Simulation summary

Formula; Space group; Case; Functional; Remark; Result; experiment
zincblende zinc(II) selenide; -; uniaxially strained by +3% along [001], zero transverse strain; r2SCAN+D3(BJ)-ATM; without LO-TO splitting; maximum zone-center phonon frequency (no LO-TO splitting) 199 cm-1; unstrained ZnSe (zinc blende, F-43m): highest zone-centre phonon = 205 cm⁻¹ (powder, 300 K, Raman scattering)
NbTiSb; P4/nmm; -; r2SCAN+D3(BJ)-ATM; -; DOS near EF (about ±0.2 eV) 0.717 states/eV per atom; -
chalcopyrite ZnSiP2; I-42d; at 2.5 GPa; r2SCAN meta-GGA; without LO-TO splitting; maximum zone-center phonon frequency (no LO-TO splitting) 504 cm-1; ZnSiP2 (I-42d) at ambient pressure: highest zone-centre phonon = 494 cm⁻¹ (optical phonon spectroscopy)
Ba₂CaPbSe₄; P2/m; -; LDA (VWN); doubtful; electron effective mass m* 0.45 m₀; -
PbCaO₂; Pnma; external pressure of 8 GPa; vdW-DF; -; calculated energy gap 2.06 eV; -
GeSi₂; Imma; (001) in-plane biaxial strain of -1%; r2SCAN meta-GGA; -; "E_strained − E_unstrained 2.372 meV atom⁻¹; average of the two in-plane principal stresses (tension taken as positive) -1.763 GPa"; -
Hg4SSe2Te; P2/m; -; GGA-PBEsol; -; average volume per atom 23.3 Å³ per atom; -
Sr2Y; R-3m; -; r2SCAN meta-GGA; -; (ρλ)_c 14.44 10⁻¹⁶ Ω m²; -
Zn₆SnO₈; Fm3̄m; -; optPBE-vdW; -; average volume per atom 11.2 Å³ per atom; -
In₃GaAl₂P₂As₄; P1; -; r2SCAN meta-GGA; -; formation energy -0.48 eV atom⁻¹; -
Ga₂BP₃; P3m1; (0001) in-plane biaxial strain of -0.75%; LMBJ; -; calculated energy gap 1.55 eV; -
TaWMoAs₃; R3; lattice fixed to that of TaWMoP₃; GGA-PBEsol; -; "DOS near EF (about ±0.2 eV) 0.479 states/eV per atom; isotropically averaged Drude plasma energy 4.861 eV; unscreened plasma energy in the basal plane 4.242 eV; ħω_p,c 5.908 eV; directionally averaged resistivity–mean free path product 11.49 10⁻¹⁶ Ω m²; ρλ perpendicular to the c-axis 13.84 10⁻¹⁶ Ω m²"; -
ordered YIn₁.₅Ga₁.₅N₄; P3m1; -; DFT-LDA; -; calculated minimum direct band gap 0.569 eV; -
ordered Cs₀.₅K₀.₅O; C2/c; -; SCAN+rVV10; -; formation energy -1.24 eV atom⁻¹; -
CoAl₄; R3̄m; -; DFT-LDA; -; average volume per atom 14.2 Å³ per atom; -
2H-CuAlO2; P63/mmc; -2.4% biaxial strain in the (11-20) plane; LDA (VWN); -; calculated energy gap 2.26 eV; -
In₂Al₂P₃Bi; Amm2; -; HSE06 hybrid DFT; -; calculated minimum direct band gap 0.696 eV; -
lithium orthothiophosphate; P4̄3m; -; GGA-PBEsol; -; average volume per atom 26.4 Å³ per atom; -
Ba₂Cu; Amm2; -; GGA-PBEsol; -; "DOS near EF (about ±0.2 eV) 0.922 states/eV per atom; mean Fermi velocity ⟨vF⟩ 3.097 10⁵ m/s; isotropically averaged Drude plasma energy 2.857 eV; directionally averaged resistivity–mean free path product 24.25 10⁻¹⁶ Ω m²"; -
AgCuAl₂; I4̄m2; -; r2SCAN meta-GGA; -; "basal-plane resistivity due to electron-phonon scattering at 300 K 8.349 uOhm cm; phonon-limited electrical resistivity ρc at 300 K 10.39 uOhm cm; λ 0.446; electronic mean free path ℓ at 300 K 10.28 nm"; -
YPt₃Ga₄; P4/mmm; -; GGA-PBEsol; -; bulk modulus B 134 GPa; -
K2NaInBr4; P2/m; -; HSE06 hybrid DFT; -; "lattice parameter along the a axis 7.955 Å; lattice constant b 4.616 Å; lattice parameter c 8.063 Å; D_calc 3.183 g/cm3; nearest-neighbor distance averaged over all atoms 3.203 Å; β (conventional cell) 109.3 deg"; -
GeSeSO₈; Cm; -; DSH+SOC; -; calculated energy gap 7.80 eV; -
PbBiO₂F; P2₁/m; -0.75% [001] uniaxial strain; r2SCAN meta-GGA; -; longest O bond length in the first coordination shell 2.465 Å; -
C40 vanadium disilicide; P6₂22; (112̄0) in-plane biaxial strain of -1%; WC; -; calculated energy gap 0.00 eV; unstrained VSi2 (P6222): band gap = 0 eV (a metal, no gap)
Ba₄MgSe₅; R3̄m; -; GGA-PBEsol; -; Debye temperature (elastic) 209.2 K; -
Pb₂SnZnS₄; Pm; -; GGA-PBEsol; doubtful; orientationally averaged effective hole mass (harmonic average) 0.551 m₀; -
Rb2PdCl4; P4/mmm; -; GGA-PBEsol; without LO-TO splitting; maximum zone-center phonon frequency (no LO-TO splitting) 330 cm-1; -
Ag₅Sn; R32; -; r2SCAN+D3(BJ); -; formation energy 0.00 eV atom⁻¹; -
In₃AlGa₂Sb₆; P31m; -; AM05; -; calculated energy gap 0.00 eV; -
BaNi₃Zn₂; P6/mmm; -; HSE06 hybrid DFT; -; formation energy -0.12 eV atom⁻¹; -
HfRh₂Pt; P4/mmm; -; MACE-MPA-0 (machine-learned potential); -; formation energy -0.94 eV atom⁻¹; -